Computed values

| crystal | symmetry | case | theory | remark | result | expt. |
|---|---|---|---|---|---|---|
| Ba₄Mg₂B₃C₉O₁₅N₉ | R3, No. 146 | - | HSE06 | - | cell volume per atom 11.6 Å³/atom | - |
| GeO2 | P2/m | temperature: 300 | HSE06 | - | phonon thermal conductivity along c at room temperature from Boltzmann transport calculations with the HSE06 hybrid functional 18.82 W m⁻¹ K⁻¹ | GeO2 (P42/mnm): thermal conductivity 52.9 W/(m K) (film, 1100 nm, along c, 300 K, time-domain thermoreflectance) |
| CaHfZrN3 | P3m1 | - | r2SCAN | - | formation energy -1.85 eV atom⁻¹ | - |
| LuMn₄CuBe₉As₁₀ | Cm, No. 8 | temperature: 300 | Boltzmann equation in r2SCAN | without scattering by spins | average κL (r2SCAN, 300 K) 1.77 W m⁻¹ K⁻¹ | - |
| CoIrAl6 | P-6m2 | (11-20) surface, no spin | r2SCAN | - | vacuum work function 4.62 eV | - |
| Lu₄Ga₂O₉ | P2₁/c, No. 14 | - | HSE06 | - | cell volume per atom 13.4 Å³/atom | - |
| monazite-type lanthanum vanadate | - | temperature: 300 | Boltzmann equation in PET-MAD, on a structure that the potential relaxed and DFT didn't | - | mean LTC at room temperature (phonon Boltzmann equation, machine-learned force field) 2.05 W m⁻¹ K⁻¹; lattice thermal conductivity along the most conductive direction at room temperature from the Boltzmann transport equation with a machine-learned potential 2.34 W m⁻¹ K⁻¹; smallest principal value of the MLIP-based BTE lattice thermal conductivity tensor at room temperature 1.84 W m⁻¹ K⁻¹; MLIP-based Boltzmann-transport lattice thermal conductivity anisotropy (highest/lowest direction) at room temperature 1.27; κL,avg (300 K, isotopically pure, BTE, MLIP) 2.05 W m⁻¹ K⁻¹; average phonon linewidth-to-frequency ratio at room temperature from the Boltzmann transport equation with a machine-learned interatomic potential 3.23 % | - |
| Mn₂HF₃ | P2/m, No. 10 | - | r2SCAN+U | - | bulk modulus 80 GPa | - |
| zinc-blende boron arsenide | - | - | an independent-particle absorption spectrum (r2SCAN, shifted to G0W0's gap) | - | calculated energy of the absorption threshold above the fundamental gap 2.24 eV; birefringence at 589 nm 0.000; index of refraction at 589 nm 3.01 | refractive index 3.04 (zincblende, at 908 nm) |
| HgNiO₂ | R3̄m, No. 166 | temperature: 300, grain: 50 | Boltzmann equation in PET-OMat, on a structure that the potential relaxed and DFT didn't | - | orientationally averaged lattice thermal conductivity κ_lat with grain-boundary scattering (d = 50 nm, T = 300 K, ML potential, BTE) 8.53 W m⁻¹ K⁻¹ | - |
| CsAg₃S₂ | P3̄m1, No. 164 | temperature: 300 | r2SCAN | - | lattice thermal conductivity κL in the c direction at room temperature from the phonon BTE with the r2SCAN functional 0.35 W m⁻¹ K⁻¹ | - |
| TlSrAl₃O₆ | P4̄3m, No. 215 | - | r2SCAN | - | formation energy -2.90 eV atom⁻¹ | - |
| L12 Mn₃Sb | - | - | r2SCAN+DMFT at 600 K with a fixed double counting | - | relative resistivity variation (assumed scattering rate 1/τ → 0.1/τ) 0.00 %; DMFT power factor in the paramagnetic state at 600 K 0.5 μW/(cm K²); κel (DMFT, PM phase, T = 600 K) 7.1 W m⁻¹ K⁻¹ | - |
| SiTeSe | P2₁/c, No. 14 | - | optB86b-vdW | - | net spin moment 0.00 μB per atom | - |
| lanthanum dititanate | P2₁, No. 4 | - | PBEsol | - | shear modulus 70 GPa; Young's modulus of elasticity 181 GPa | - |
| VBO₄ | P3₁21, No. 152 | - | r2SCAN | - | mass density 2.94 g/cc; energy above the convex hull of competing phases 6 meV per atom; cohesive energy per atom 6.17 eV atom⁻¹ | - |
| Ag3Au3Nb2Te8 | R3m | (01-12) surface | r2SCAN+rVV10 | may be polar | surface energy per unit area 0.50 J m-2 | - |
| InGaHf2N2Cl2 | P-3 | - | r2SCAN+rVV10 | - | formation energy -1.60 eV atom⁻¹ | - |
| O3-NaTiO₂ | - | - | r2SCAN, for the best-conducting or the mean polarisation | - | energy ħω_pl of the lowest plasma resonance (highest-conductivity or mean polarisation) 2.00 eV | - |
| ZnInAlO₄ | Cmcm, No. 63 | - | Boltzmann equation in r2SCAN | - | off-diagonal share of the lattice thermal conductivity at room temperature from r2SCAN Boltzmann transport 1.93 %; ratio of largest to smallest principal lattice thermal conductivity at room temperature from the phonon Boltzmann equation at the r²SCAN level 1.46; r2SCAN BTE phonon thermal conductivity κph in the direction of poorest heat conduction at room temperature 14.31 W m⁻¹ K⁻¹; mean phonon Γ/ω at room temperature (r2SCAN BTE) 1.51 %; average κL (r2SCAN, 300 K) 17.07 W m⁻¹ K⁻¹ | - |
| LaMgAsO | P4/nmm, No. 129 | temperature: 300 | Boltzmann equation in PET-MAD, on a structure that the potential relaxed and DFT didn't | - | mean LTC at room temperature (phonon Boltzmann equation, machine-learned force field) 9.36 W m⁻¹ K⁻¹; lattice thermal conductivity along the most conductive direction at room temperature from the Boltzmann transport equation with a machine-learned potential 12.32 W m⁻¹ K⁻¹; smallest principal value of the MLIP-based BTE lattice thermal conductivity tensor at room temperature 3.45 W m⁻¹ K⁻¹; MLIP-based Boltzmann-transport lattice thermal conductivity anisotropy (highest/lowest direction) at room temperature 3.57; κL,avg (300 K, isotopically pure, BTE, MLIP) 9.62 W m⁻¹ K⁻¹; average phonon linewidth-to-frequency ratio at room temperature from the Boltzmann transport equation with a machine-learned interatomic potential 1.39 % | - |
| ZrNH | F4̄3m, No. 216 | - | r2SCAN | or more | energy separation to the next band at the valence band maximum 3.00 eV; closest approach in energy of the top valence band to the next lower band around the VBM 3.00 eV | - |
| WCoPt | Imm2 | - | PBEsol | - | formation energy -0.18 eV atom⁻¹ | - |
| nickel dichromate | P6₃/m, No. 176 | temperature: 300 | r2SCAN+U | without scattering by spins | maximum directional κL at room temperature from the r2SCAN+U phonon Boltzmann transport equation 2.80 W m⁻¹ K⁻¹; κl,avg (300 K, isotopically pure, BTE, r²SCAN+U) 2.82 W m⁻¹ K⁻¹; lattice thermal conductivity along the a axis at room temperature from the Boltzmann transport equation with r2SCAN+U 2.80 W m⁻¹ K⁻¹; lattice thermal conductivity along the b axis at room temperature (BTE, r2SCAN+U) 2.80 W m⁻¹ K⁻¹; lattice thermal conductivity along the c axis at room temperature (BTE, r2SCAN+U) 2.79 W m⁻¹ K⁻¹ | - |
| MgZn₂BeTe₄ | I4̄, No. 82 | - | MPB, on r2SCAN with the gap of HSE06 | - | minimum pitch between two waveguides at 633 nm 630 nm | - |
| Na10CaPdSc6O16 | C2/m | - | r2SCAN | - | net spin moment 0.00 μB per atom | - |
| Cu₃O₄ | P4/mnc, No. 128 | - | r2SCAN+U | - | cell volume per atom 11.3 Å³/atom | - |
| BiSb | R3m | (01-12) surface | r2SCAN+rVV10 | - | surface energy per unit area 0.44 J m-2 | - |
| tetragonal lead tungstate | - | - | r2SCAN | - | optical dielectric constant 4.57; wavenumber of the lowest optical phonon at the Γ point 59 cm⁻¹; ω_max(Γ) with LO–TO splitting 914 cm⁻¹; average frequency of the IR-active modes 75 cm⁻¹ | electronic permittivity 4.3 (single crystal, in the basal plane, 293 K, infrared reflectivity oscillator fit) |
| AgPdO3 | Cmmm | - | r2SCAN | - | formation energy -0.36 eV atom⁻¹ | - |
| Zn₃FeSe₄ | Pmm2, No. 25 | - | r2SCAN | - | net spin moment 0.00 μB per atom | - |
| CuAsP | P21/c | - | PBEsol | - | bulk modulus 90 GPa | - |